Computed values

At the LAK level, a nanosheet of GeS₂ shows a conduction band minimum below the vacuum level of 4.04 eV.
At the SevenNet-0 (machine-learned potential) level, 1T-VTe2 in P-3m1 (remark: doubtful: it includes the strain energy of another functional's geometry) shows a ΔHf of -0.31 eV/atom.
At the HSE level, BaSrTi₂O₆ in P4/mmm, tetragonal (-3% (110) biaxial strain) shows a computed minimum vertical band gap of 3.149 eV. Experiment gives BaSrTi2O6 (alloy, Pm-3m) a smallest direct gap of 3.96 eV (film, optical transmittance).
According to LDA, GeC5 in P3m1 (+2.4% biaxial strain in the (0001) plane) has a conduction-band effective mass of 0.45 m₀.
According to GGA-PBE, a nanosheet of MoSe₂ (biaxially strained in plane by -1.5%) has a mean NN distance of 2.541 Å, an out-of-plane distance between the outermost atoms of 3.768 Å, a minimum first-shell distance around Se of 2.510 Å and a longest Se bond length in the first coordination shell of 2.628 Å.
According to GGA-PBE, GaAl₂As₃ in Cm, monoclinic has an energy difference ΔE with respect to the Cm arrangement having 39% dissimilar-atom pairs of 0.787 meV atom⁻¹.
According to PET-OMat-S (machine-learned potential), Ti₄In₂CN in P3̄m1, trigonal has a mean atomic volume of 14.9 A^3/atom.
At the MACE-MPA-0 (machine-learned potential) level, HfWO₅ in Pmn2₁, orthorhombic (-1% (100) biaxial strain) shows an energy difference ΔE with respect to the unstrained lattice of 3.329 meV atom⁻¹ and a ⟨σ∥⟩ (tension positive) of -3.673 GPa.
According to HSE06@PBE, kieserite-type MgH2SeO5 in C2/c (-3% uniaxial strain along [010]) has a computed minimum vertical band gap of 5.454 eV.
According to GGA-PBE, CaMgRb2F6 in Fm-3m (+1% uniaxial strain along [001]) has a density of 3.604 g/cc, a mean NN distance of 2.264 Å, a minimum first-shell distance around F of 2.033 Å, a longest F bond length in the first coordination shell of 2.291 Å and a mean ε_trans of -0.220 %.
At the PET-MAD-S 1.6 (machine-learned potential) level, Ba₂MgCl₆ in P3̄m1, trigonal shows an elastic stiffness coefficient c11 of 34.34 GPa, an elastic stiffness coefficient c12 of 37.42 GPa, an elastic stiffness coefficient c13 of 27.60 GPa, an elastic stiffness coefficient c33 of 44.17 GPa and an elastic stiffness coefficient c44 of 16.63 GPa.
According to GGA-PBE, cubic Ca₂Si has a computed minimum vertical band gap of 0.558 eV. When Ca2Si (Pnma) is measured, the band gap is 0.9 eV (298 K).
According to WC, L10 NiFe (+3% (100) biaxial strain) has a density of states N(E) averaged over approximately EF ± 0.2 eV of 0.674 states/eV per atom, a ⟨vF⟩ of 4.457 10⁵ m/s, a degree of spin polarisation around EF of -33.85 % and a largest local magnetic moment (spin contribution) of 2.596 μB. In experiments on unstrained Fe0.5Ni0.5 (alloy, Fm-3m), the ordered moment is 2.54 μB (single crystal, for Fe, 300 K, disordered, neutron scattering).
According to GGA-PBEsol, antifluorite Mg₂Sn (2 GPa) has a density of states N(E) averaged over approximately EF ± 0.2 eV of 0.060 states/eV per atom.
At the r²SCAN level, HfTi2V2N5 in R-3m (-0.8% uniaxial strain along [0001]) shows a mean atomic volume of 9.6 A^3/atom.
According to r²SCAN, RuPdNi₂Si₄ in Pm, monoclinic (remark: doubtful: it includes the strain energy of another functional's geometry) has a ΔHf of -0.52 eV/atom.
At the GGA-PBEsol level, rock-salt YBi in Fm-3m shows a mean atomic volume of 30.3 A^3/atom.
According to PET-OMat-S (machine-learned potential), a sheet of RhO2 (-2% biaxial strain in its plane) has an energy difference ΔE with respect to the unstrained lattice of 9.509 meV atom⁻¹ and an avg. in-plane σ2D (tension > 0) of -2.811 N/m.
At the LDA level, InCu₇O₄ in C2/m, monoclinic (+0.5% uniaxial deformation along [001]) shows a computed minimum vertical band gap of 0.668 eV.
At the vdW-DF-cx level, bcc Ta shows a mean atomic volume of 17.8 A^3/atom. When it is measured, the volume is 18.01 Å³/atom (diffraction).
At the LDA level, hcp Sn (1.5 GPa) shows a density of states N(E) averaged over approximately EF ± 0.2 eV of 0.518 states/eV per atom.
According to r²SCAN, Sc₂Se₃ in Pnma, orthorhombic (+1% (100) biaxial strain) has a conduction-band effective mass of 0.62 m₀.
At the GGA-PBE level, Cd2AsCl in P3m1 (+2% biaxial strain in the (0001) plane, other dimensions held) shows a mean NN distance of 2.672 Å and a minimum first-shell distance around Cd of 2.580 Å.
At the rev-vdW-DF2 level, GeBi4Te7 in P-3m1 (+1.5% biaxial strain in the (0001) plane) shows a computed energy gap of 0.34 eV. Experimentally, unstrained GeBi4Te7 (layered, alternating Bi2Te3 quintuple and GeBi2Te4 septuple layers, PbBi4Te7 type, P-3m1) has a band gap of 0.17 eV (single crystal, 23 K, ARPES).
According to r²SCAN, Zr₂TaC in P6₃/mmc, hexagonal has a computed energy gap of 0.00 eV.
At the GGA-PBE level, HfNi₆Ge₃Si₃ in P6̄m2, hexagonal (-2.25% (0001) biaxial strain) shows a density of states N(E) averaged over approximately EF ± 0.4 eV of 0.578 states/eV per atom.
At the LDA level, WO₃ in Pbca, orthorhombic shows a ΔHf of -2.54 eV/atom. Measurements on WO3 (monoclinic, P21/c) find a formation enthalpy of -842.7 kJ/mol (298 K).
At the GFN1-xTB (tight binding) level, 3R-WS₂ in R3m, rhombohedral (+1% uniaxial deformation along [0001]) (remark: doubtful) shows a conduction-band effective mass of 0.60 m₀.
At the MACE-MPA-0 (machine-learned potential) level, Rb4VS4 in P-43m (+1% biaxial strain in the (110) plane) shows an energy difference ΔE with respect to the unstrained lattice of 0.297 meV atom⁻¹ and a ⟨σ∥⟩ (tension positive) of 0.148 GPa.
At the rev-vdW-DF2 level, ZnGeN₂ in P6̄m2, hexagonal shows a mean atomic volume of 13.0 A^3/atom. In experiments on ZnGeN2 (Pna21), the volume is 11.40 Å³/atom (diffraction).
At the GGA-PBEsol level, Ag₄FCl₃ in P4/mmm, tetragonal (-0.5% (110) biaxial strain) shows a computed minimum vertical band gap of 1.901 eV.
At the r²SCAN level, YGaAl₂N₄ in P4̄2m, tetragonal (remark: doubtful: it includes the strain energy of another functional's geometry) shows a ΔHf of -1.18 eV/atom.